DFT results

HSE06 gives NbV [Pmm2] (remark: doubtful: it relaxed to a cell whose proportions differ from the given one's by over 8%) an E_f of 0.07 eV per atom.
r²SCAN predicts that TiCoScSi2 [C2/m] has an E_f of -0.78 eV per atom.
LDA gives PbRb2F2I4 [I4/mmm] (remark: doubtful: it includes the strain energy of another functional's geometry) an E_f of -1.60 eV per atom.
optB86b-vdW predicts that Hf4MnCu [P4/mmm] (remark: doubtful: it includes the strain energy of another functional's geometry) has an E_f of -0.10 eV per atom.
LDA gives CBr2Te4 [Pna21] (remark: doubtful: it includes the strain energy of another functional's geometry) an E_f of 0.13 eV per atom.
OFR2 predicts that Mg2Al [Pnma] has an E_f of 0.04 eV per atom.
r²SCAN predicts that Bi2ScHf3As2 [P3m1] has an E_f of -0.85 eV per atom.
HSE06 gives Sn2Ti [Fddd] an E_f of -0.25 eV per atom.
OFR2 gives Ag3CuLaSi2 [Amm2] (remark: doubtful: it includes the strain energy of another functional's geometry) an E_f of -0.31 eV per atom.
PET-OMat-S (machine-learned potential) gives AlRh2W [P4/mmm] an E_f of -0.60 eV per atom.
vdW-DF-cx gives Sc8SeS5Te6 [Pm] (remark: doubtful: it includes the strain energy of another functional's geometry) an E_f of -1.65 eV per atom.
OFR2 gives Sn5S2SeTe2 [C2/m] (remark: doubtful: it includes the strain energy of another functional's geometry) an E_f of -0.34 eV per atom.
r²SCAN gives Ni4ZrHf2As4 [I-42m] an E_f of -0.79 eV per atom.
r²SCAN predicts that Ga4NiRu2Y [R-3m] has an E_f of -0.47 eV per atom.
In experiments on Cu3AsS4 (Pmn21), the formation enthalpy is -172.2 kJ/mol (powder, 298 K, EMF). PET-MAD-S 1.6 (machine-learned potential) predicts that Cu3AsS4 [Pmn21] has an E_f of -0.31 eV per atom.
HSE06 gives Cu2Ni2Co3 [C2/m] (remark: doubtful: it includes the strain energy of another functional's geometry) an E_f of 0.01 eV per atom.